Simulation summary

Ca3Pd15Bi2 (P63/mmc)
functional: r2SCAN
computed band-gap energy: 0.0 eV

Tl3TaTe4 (I-43m, no. 217)
functional: HSE06
computed band-gap energy: 1.9 eV

CdSiF6 (R-3, no. 148)
functional: r2SCAN
volume per atom: 12 A^3/atom

Hf4AlN2 (Cmcm, no. 63)
functional: r2SCAN
D_calc: 12.07 g cm⁻³
E_hull (compound itself excluded from the hull): 71 meV atom⁻¹
cohesive energy (E_coh): 6.74 eV/atom
total DOS at the Fermi energy: 0.35 per eV per atom

Cs2InGaF6 (R3, no. 146)
functional: r2SCAN
computed minimum direct band gap: 4.78 eV

PbMg2SnO6 (R3, no. 146), lithium atom occupying a magnesium lattice site (Li_Mg)
functional: r2SCAN, against HSE06's band edges
EA − EV: 1.15 eV
distance of the deepest charge transition level from the closer band edge: 1.15 eV

Sc10Zr10Ru15Ag9Si (I4, no. 79)
functional: r2SCAN
bulk modulus K: 144 GPa

CsSr3Ni8Ge2As6 (P4/mmm, no. 123)
functional: r2SCAN
volume per atom: 19 A^3/atom

Heusler Fe2VAl
functional: TASK
computed smallest vertical gap minus fundamental gap at the TASK level: 0.31 eV

W2Se3S (Cmce, no. 64)
functional: r2SCAN
volume per atom: 21 A^3/atom

Sr3LuInO6 (R-3c, no. 167)
functional: an estimate of Ce³⁺'s light (PBEsol ΔSCF and a learned potential's force constants)
Ce(III) luminescence Stokes shift (est.): 0.18 eV
estimated FWHM of each of the two Ce³⁺ emission bands at 300 K: 184 meV

La3Cu4Sn4 (Immm, no. 71), (121) surface plane
functional: r2SCAN
vacuum work function: 3.6 eV

Pd2RhSbTe2 (Pnma, no. 62), (001) surface plane, slab: large
functional: RPBE
DFT-RPBE adsorption energy E_ads of H: 0.01 eV
DFT-RPBE adsorption energy E_ads of S: 0.36 eV
difference in energy of adsorption (H minus S) at the GGA-RPBE level: -0.35 eV

Ca5Mg4(AsO4)6 (I4122, no. 98), ion: Mn2+, site: Mg
functional: r2SCAN+U, scaled to measurement
r2SCAN+U-derived photon energy of Mn(II) emission: 1.81 eV

NaBC (P63/mmc, no. 194)
functional: G0W0@r2SCAN
computed min. direct gap (G0W0, incl. SOC): 1.66 eV
computed difference between the direct and fundamental band gaps (G0W0+SOC): 0.00 eV

La2ThScNi3Cu (Pmm2, no. 25)
functional: r2SCAN
total magnetic moment per atom: 0.0 μB/atom